DFT results

Pb4MgSSe4 (#87) by hybrid DFT (HSE06) -> theoretical smallest direct gap 1.509 eV, hole mass (harmonic mean over directions) 0.213 m_e
CuInBr4 (C2/m) by hybrid DFT (HSE06) (remark: doubtful: the differences between the cells may be largely numerical noise or rounding) -> theoretical smallest direct gap 1.081 eV
Cd3SbI3 (Pm) by HSE12 -> theoretical smallest direct gap 1.766 eV
Sc2H2ClBr3 (#156) by sX-LDA -> theoretical smallest direct gap 3.666 eV
AgBiSiSe4 (I-4), on the lattice of AgInSiSe4 by hybrid DFT (HSE06) -> theoretical smallest direct gap 1.885 eV
In2YNaI6 (#146) by DD-PBE0 -> theoretical smallest direct gap 3.609 eV
HfO2 (Pbcn), +1.5% uniaxial strain along [001], other dimensions held by evGW@r²SCAN -> theoretical smallest direct gap 7.288 eV; vs measured: unstrained HfO2 (monoclinic, P21/c): smallest direct gap = 5.61 eV (powder, 300 K, diffuse reflectance)
Na2CsP (#160) by hybrid DFT (HSE06) -> theoretical smallest direct gap 0.666 eV
Ge2Mg3ZnO6 (#99) by hybrid DFT (HSE06) -> theoretical smallest direct gap 3.076 eV
C2N2S2Se (#62), pressure: 1 GPa by optB88-vdW -> theoretical smallest direct gap 2.214 eV
CClF3 (#36) by HSE06+D3 -> theoretical smallest direct gap 8.693 eV
ZnTe (#136), shear strain of +4.5% between the [110] and [001] directions by hybrid DFT (HSE06) -> theoretical smallest direct gap 2.179 eV, median energy of the optical transitions 5.356 eV, energy relative to the unstrained cell 3.605 meV/atom, shear stress 0.841 GPa; vs measured: unstrained ZnTe (F-43m): band gap = 2.26 eV (bulk)
Ba3CdO4 (Cmmm) by revM11 -> theoretical smallest direct gap 8.260 eV
Zn3CdSiO6 (#160) by GW (G₀W₀@HSE06) -> theoretical smallest direct gap 2.131 eV
Al4BP5 (#119) by hybrid DFT (HSE06) -> theoretical smallest direct gap 1.783 eV, hole mass (harmonic mean over directions) 0.365 m_e
C14H18Br2At2N2 (P-1), +1.5% uniaxial strain along [100], other dimensions held by B1WC -> theoretical smallest direct gap 3.472 eV